Computed values

- Al2TiV2O10 (space group P2_1/m, no. 11): r2SCAN+U density 3.77 g/cm³, energy above competing phases 35 meV/atom
- Sc3SiSe2(010) surface (space group Immm, no. 71): DFT (r2SCAN) surface energy 0.86 J/m²
- Ca8YBiS4F14 (space group P4mm, no. 99): r2SCAN+rVV10 net magnetic moment 0.00 μB per atom
- NaBaInTe2 (space group P3m1, no. 156): r2SCAN+rVV10 density 4.49 g/cm³, energy above competing phases 144 meV/atom, cohesive energy 3.33 eV/atom
- CdZn2TeIBr3 (space group C222_1, no. 20): DFT (r2SCAN) density 4.54 g/cm³, energy above competing phases 38 meV/atom, cohesive energy 2.27 eV/atom
- Cu2ZnHfTe4 (space group P-42m, no. 111): DD-r2SCANH with spin-orbit coupling excess of the least direct gap over the band gap by DD-r2SCANH 0.15 eV
- AgGeSbSe3 (space group P21/c), (010) surface: DFT (r2SCAN) surface energy 0.10 J/m²
- SnGe3O8 (space group Immm, no. 71): DFT (r2SCAN) formation energy -1.78 eV per atom
- Sr2AgHgCdV3O12 (space group Ibca, no. 73): DFT (r2SCAN) density 5.60 g/cm³, energy above competing phases 25 meV/atom, cohesive energy 5.11 eV/atom
- 3C-carborundum (space group F-43m, no. 216): DFT (r2SCAN) density 3.22 g/cm³, energy above competing phases -299 meV/atom, cohesive energy 6.44 eV/atom [experiment: density = 3.2 g/cm³ (3C, 300 K), cohesive energy = 6.34 eV per atom (β (cubic))]
- lithium metagallate (space group P2_12_12_1, no. 19): hybrid DFT (HSE06) calculated least direct gap 5.06 eV [experiment: LiGaO2 (Pna21): band gap = 5.6 eV (powder, optical band gap)]
- Si2OS3 (space group P-31m, no. 162): r2SCAN+rVV10 shear modulus 13 GPa, Young's modulus 33 GPa
- Hf2Au3 (space group I4/mmm), (112) surface: r2SCAN+rVV10 surface energy 1.80 J/m²
- Sc5Se6 (space group C2/m): r2SCAN, from the optical spectrum plasma energy of the free electrons 3.90 eV
- GeSb2Te (space group R3m), temperature: 300: r2SCAN+rVV10 lattice thermal conductivity along c at 300 K by the Boltzmann equation in r2SCAN 1.02 W/(m K)
- Ta6C3N (space group R-3, no. 148): DFT (r2SCAN) formation energy -0.75 eV per atom
- VCr3Si (space group R3m): DFT (r2SCAN) net magnetic moment 0.00 μB per atom
- Hf8C5 (space group R-3m): DFT (r2SCAN) formation energy -0.87 eV per atom
- RaNiO3 (space group R-3m): DFT (r2SCAN) density 8.25 g/cm³, energy above competing phases 105 meV/atom, cohesive energy 4.72 eV/atom
- DyTaN2 (space group P6_3/mmc, no. 194), temperature: 300: Boltzmann equation in PET-OMat, on a structure that the potential relaxed and DFT didn't mean width of the phonons, as a share of their frequency, at 300 K by the Boltzmann equation in a learned potential 0.50 %, share of the lattice thermal conductivity that is tunnelling between modes at 300 K by the Boltzmann equation in a learned potential 0.20 %, share of the heat-carrying phonons' scattering that is by four-phonon collisions at 300 K by the Boltzmann equation in a learned potential 9.9 %, free path beyond which half of the heat is carried at 300 K by the Boltzmann equation in a learned potential 123.9 nm
- Hf3SiC4 (space group R3m, no. 160): DFT (r2SCAN) volume 12.3 Å³ per atom
- DyHf4Hg5 (space group Cmmm, no. 65): Meep, on r2SCAN contrast of the mask's dense lines 94.4 %, mask's difference in best focus between two pitches 10.6 nm
- sulvanite Cu3NbTe4: r2SCANh formation energy -0.41 eV per atom
- Na2Cd11 (space group Pm-3): DFT (r2SCAN) net magnetic moment 0.00 μB per atom
- BaNb3O6(0001) surface (space group P-62m, no. 189): DFT (PBEsol) surface energy 0.90 J/m²
- CsAu9Ga16 (space group P4/mmm, no. 123): r2SCAN+rVV10 density 9.59 g/cm³, energy above competing phases 31 meV/atom, cohesive energy 3.42 eV/atom, states at Fermi level 0.31 per eV per atom
- HfOSe (space group P2_13, no. 198): DFT (r2SCAN) bulk modulus 141 GPa
- ZnBeSe2 (space group P-4m2, no. 115), temperature: 300, grain: 20: Boltzmann equation in PET-MAD, on a structure that the potential relaxed and DFT didn't mean lattice thermal conductivity at 300 K by the Boltzmann equation in a learned potential 25.02 W/(m K), lattice thermal conductivity in its best direction at 300 K by the Boltzmann equation in a learned potential 27.67 W/(m K), lattice thermal conductivity in its worst direction at 300 K by the Boltzmann equation in a learned potential 19.72 W/(m K), ratio of the best direction's lattice thermal conductivity to the worst's at 300 K by the Boltzmann equation in a learned potential 1.40, mean lattice thermal conductivity with one isotope of each element at 300 K by the Boltzmann equation in a learned potential 27.81 W/(m K), mean width of the phonons, as a share of their frequency, at 300 K by the Boltzmann equation in a learned potential 0.50 %
- GaSe3 (space group P-1, no. 2), temperature: 900, bands: hse06, carriers: holes, doping: 19: AMSET without the carriers' screening of phonons (r2SCAN's bands fitted to HSE06's, with spin-orbit coupling) mobility of holes at 900 K by AMSET 3 cm²/(V s), mobility of holes at 900 K by AMSET along the second-best axis 1 cm²/(V s), share of polar phonons in the pure crystal's scattering of holes at 900 K 81 %, rate at which polar phonons scatter holes in the pure crystal at 900 K 294.0 per ps, mobility with 10¹⁹ holes per cm³ at 900 K by AMSET 3 cm²/(V s), conductivity with 10¹⁹ holes per cm³ at 900 K by AMSET 4 S/cm
- CsVW2S6 (space group P-62m, no. 189): hybrid DFT (HSE06) calculated band gap 1.68 eV
- PtSi2 (space group P4/mmm): r2SCAN, from the Fermi surface mean plasma frequency 5.74 eV
- CaLa3Rh4O14(100) surface (space group Pmna, no. 53): DFT (r2SCAN) surface energy 1.20 J/m²